Compound, Symmetry, experimental value, Theory, Remark, Theoretical smallest valence-to-conduction band separation at the same k-point [eV]
CsK₂YF₆, "F-43m, no. 216", -, HSE06, -, 8.28
LiDyS₂, "P-3m1, no. 164", -, HSE06, 4f levels left out, 3.34
LiAuSe, Cmme, -, HSE06, -, 2.65
Cs4Ag2Te3, I-4, -, HSE06, -, 2.14
Y₃GaO₆, "Cmc2₁, no. 36", "band gap = 5.49 eV (powder, UV-visible absorption)", HSE06, -, 5.57
Cu₂SiSe₃, "Cc, no. 9", -, PBE, -, 0.21
CsBiS2, R-3m, "CsBiS2 (β, CsSbS2 type, P21/c): band gap = 1.43 eV", HSE06, -, 2.37
B2O3, P21, -, r2SCAN+rVV10, -, 6.98